Calculated properties

Q: What does HSE06@PBE give for trigonal Ga₂AlN₃ (P3m1, No. 156)?
A: The calculated widest band gap in the vicinity of the Fermi level is 3.705 eV and the calculated energy of the lowest unoccupied state relative to the highest occupied state is 3.705 eV.
Experimentally, Ga2AlN3 (alloy, P63mc) has a band gap of 4.09 eV (film, photoluminescence peak).

Task: estimate the SevenNet-0 (machine-learned potential) result for orthorhombic AgCu₅Sn₂ (Pmm2, No. 25).
Answer: bulk modulus B_0 104 GPa

Q: What does DFT-PBEsol give for Mo incorporated on the W sublattice in delta-tungsten mononitride (1 in 18)?
A: The ΔE_sub is -0.62 eV.

Q: What does DFT-PBEsol give for Pb substituting for Ga (site 2 of 3) in InGa3O6 (Cm) (16.7% Pb)?
A: The calculated widest band gap in the vicinity of the Fermi level is 1.353 eV and the calculated energy of the lowest unoccupied state relative to the highest occupied state is 0.000 eV.
Experimentally, (In0.25Ga0.75)2O3 (alloy) has a band gap of 4.55 eV (film).